r2SCAN meta-GGA run on KBaHgBi [Pbcm] finished: energy of formation = -0.70 eV per atom
HSE06 hybrid DFT run on monoclinic CoCrVO5 [C2/c] finished: energy of formation = -2.17 eV per atom
r2SCAN meta-GGA run on KCr3S5 [C2/m] finished: energy of formation = -1.16 eV per atom
r2SCAN+U run on Ba2CoSi2O7 [P-421m] finished: density = 4.53 g/cm³, energy above competing phases = -19 meV/atom
r2SCAN+rVV10 run on tetragonal LuSbO4 [I4_1/a] finished: density = 8.35 g/cm³, energy above competing phases = 58 meV/atom, cohesive energy = 5.75 eV/atom
DFT (PBEsol) run on orthorhombic CsLiAu2S2 [Cmme] finished: volume = 24.8 Å³ per atom
r2SCAN meta-GGA run on orthorhombic UNi2B2 [Pmma] finished: volume = 11.4 Å³ per atom
r2SCAN meta-GGA run on triclinic MgBe2H6 [P-1] finished: net moment = 0.00 μB per atom
r2SCAN meta-GGA run on tetragonal AcTh2P2 [P4/nmm] finished: volume = 29.9 Å³ per atom
r2SCAN meta-GGA run on hexagonal Pr2Ga [P6_3/mmc] finished: energy of formation = -0.42 eV per atom
r2SCAN meta-GGA run on Mn2CoGe2 [Pmma] finished: lead of parallel spins over the best other order = 48 meV per magnetic atom
DFT (PBE) run on orthorhombic RbCuO2 [Cmcm] finished: volume = 20.5 Å³ per atom [lab value: volume 19.50 Å³/atom (diffraction)]
r2SCAN+rVV10 run on scheelite-type AgTcO4 [I4_1/a] finished: net moment = 0.00 μB per atom
DFT (PBE) run on K2NaSb [P63/mmc] finished: energy of formation = -0.45 eV per atom
r2SCAN+U run on monoclinic Mn5O8 [C2/m] finished: density = 4.86 g/cm³ [lab value: density 4.85 g/cm³ (monoclinic, 293 K)]
HSE06 hybrid DFT run on CaAgBr3 [P-3m1] finished: theoretical least direct gap = 3.10 eV
r2SCAN+U run on Ni7O8 [P4/mmm] finished: largest atomic moment = 1.70 μB, size of the spin polarisation at Fermi level = 74 %
r2SCAN+U run on tetragonal CsFeF3 [I4/mcm] finished: density = 5.19 g/cm³, energy above competing phases = 10 meV/atom
HSE06 hybrid DFT run on T-YTaO4 [I41/a] finished: energy of formation = -3.38 eV per atom [lab value: YTaO4 (M' monoclinic, P2/c): formation enthalpy -3.571 eV/atom (powder, 298 K, oxide melt solution calorimetry with literature oxide enthalpies)]
DFT (PBEsol) run on SrCuF4 [I4/mcm] finished: volume = 14.0 Å³ per atom [lab value: volume 14.16 Å³/atom (diffraction)]
r2SCAN meta-GGA run on rhombohedral Li3Sc2P3 [R-3m] finished: volume = 15.6 Å³ per atom
r2SCAN meta-GGA run on orthorhombic NiB [Pnma] finished: net moment = 0.00 μB per atom
r2SCAN+rVV10 run on tetragonal Tl2O [P4_2/nmc] finished: volume = 24.8 Å³ per atom [lab value: Tl2O (R-3m): volume 22.51 Å³/atom (diffraction)]
r2SCAN+rVV10 run on triclinic SbICl2 [P-1] finished: density = 3.81 g/cm³, energy above competing phases = 34 meV/atom, cohesive energy = 2.54 eV/atom